DFT results

Task: estimate the PBEsol result for zinc manganese oxide (ZnMn₂O₄) (I4₁/amd, #141).
Answer: volume 10.7 Å³/atom
Experiment gives ZnMn2O4 (I41/amd) a volume of 10.80 Å³/atom (diffraction).

Task: estimate the PET-OMat-S (machine-learned potential) result for Ti₃Mo₃Al₂C₄ (P3m1, #156) (external pressure of 5 GPa).
Answer: volume 12.2 Å³/atom